Pd₃Au₃In₂ in No. 47 was studied in r²SCAN, where its reflectance (589 nm) equals 59.97 %, its real refractive index (589 nm) equals 2.451, its extinction coefficient at 589 nm equals 3.547 and its extinction coefficient at 193 nm equals 1.754.
Within PBEsol, Fr2PdF6 in Fm-3m is found to have a 50th-percentile optical transition energy of 10.22 eV.
TaMo₃Ni₂Co₂ in No. 42 was studied in PBEsol, where its average DOS within approximately ±0.2 eV of the Fermi level equals 0.764 states/eV per atom.
Within MS2, Cr3Ir in Pm-3n (at 15 GPa) is found to have a volume of 11.5 A^3/atom. Experiment gives Cr3Ir (Pm-3n) at ambient pressure a volume of 12.71 Å³/atom (diffraction).
Sc₄SiS₄ in No. 9 was studied in r²SCAN, where its average DOS within approximately ±0.4 eV of the Fermi level equals 0.503 states/eV per atom.
Within MACE-MPA-0 (machine-learned potential), YSc₂GaN₄ in No. 1 (ordering with P1 symmetry, 50% of pairs unlike) is found to have a volume of 12.1 A^3/atom.
Within r²SCAN, Sc₆Zn₅In in No. 65 is found to have a ΔEf of -0.44 eV/atom.
CaB₂O₃F₂ in No. 157 was studied in EV93, where its orientationally averaged electronic relative permittivity εr,∞ equals 2.640, its polarization-averaged long-wavelength refractive index equals 1.625 and its double refraction (ne − no) equals -0.022.
Within PET-OMat-S (machine-learned potential), PtPd₆Ag in No. 123 is found to have a bulk modulus B0 of 164 GPa.
Within PBEsol, Ca₄LiSn₂ in No. 166 is found to have a ΔEf of -0.57 eV/atom.
Within SevenNet-0 (machine-learned potential), Sc₄Ag₂NiAl in No. 166 is found to have a volume of 19.1 A^3/atom.
A sheet of Ge2SeTe was studied in MS0 (remark: doubtful: the cell isn't fully relaxed), where its me* equals 0.10 m_e.
BaAl₂HfO₆ in No. 148 was studied in HSE06, where its ΔEf equals -3.27 eV/atom.
Within MACE-MPA-0 (machine-learned potential), Mo₄IrPt₂Ni in No. 38 (remark: without LO-TO splitting) is found to have a top zone-centre optical mode of 166 cm^-1.
C₇H₃F₂N in No. 11 was studied in rVV10 (remark: doubtful), where its hole eff. mass (directional harmonic avg.) equals 3.042 m_e.
Yb3PbC in Pm-3m was studied in SevenNet-0 (machine-learned potential), where its ΔEf equals -0.15 eV/atom.